First-principles data

DFT-PBEsol predicts that BaZnSi [P63/mmc] has a DOS near E_F (about ±0.2 eV) of 0.344 states/eV per atom, an intraband plasma frequency ω_p (isotropic average) of 2.290 eV, a bare in-plane plasma frequency ω_p,ab of 2.607 eV, a c-axis Drude plasma frequency of 1.460 eV, a mean ρ_0 × λ over crystal directions of 41.92 10⁻¹⁶ Ω m² and a ρλ perpendicular to the c-axis of 33.57 10⁻¹⁶ Ω m².
hybrid DFT (HSE06) gives InAl3N4 [Pm] (-2% biaxial strain in the (010) plane) a calculated minimum direct band gap of 3.684 eV.
PBEsol+DMFT predicts that TaVN [P-3m1] (on the lattice of TaNbN) has a largest persistent d-electron local moment in the paramagnet of 0.239 μB, a largest instantaneous d-shell magnetic moment of 1.865 μB and a quasiparticle mass enhancement 1/Z of 1.208.
r²SCAN+D3(BJ) predicts that monoclinic GaTe [C2/m] has an average volume per atom of 30 Å³ per atom. When it is measured, the volume is 29.94 Å³/atom (diffraction).
DFT-PBEsol predicts that InGaAl4N3P3 [Cm] (-3% uniaxial strain along [100]) has a lowest zone-center optical phonon frequency (negative if imaginary) of 86.32 cm⁻¹.
DD-r²SCANH+SOC predicts that GaCl3 [P-1] (at 1.5 GPa) has a calculated energy band gap of 7.0 eV.
DFT-PBEsol gives Zn2Si [Fm-3m] an average volume per atom of 16 Å³ per atom.
DD-RSH-CAM gives Zn2SSe [I-42d] (+1% biaxial strain in the (110) plane) a calculated energy band gap of 3.2 eV.
hybrid DFT (HSE06) predicts that CdSe [R3m] (on the lattice of CdS) has a calculated energy band gap of 1.9 eV. In experiments on unstrained CdSe (α, P63mc), the band gap is 1.74 eV (298 K).
SG4 predicts that PtSe6Br2 [P-1] (remark: doubtful) has a direction-averaged optical dielectric constant of 8.651 and a n_∞ (orientational average) of 2.941.
DFT (r2SCAN) gives Ruddlesden-Popper Ba2SnO4 [I4/mmm] a lowest zone-center optical phonon frequency (negative if imaginary) of 90.73 cm⁻¹, a direction-averaged optical dielectric constant of 3.990, a n_∞ (orientational average) of 1.998 and a birefringence Δn (n_e − n_o) of 0.027.
BEEF-vdW predicts that K2CdSiSe4 [I-42m] (on the lattice of K2CdSiTe4) (remark: without LO-TO splitting) has a highest-frequency Γ mode without LO–TO splitting of 366 cm⁻¹.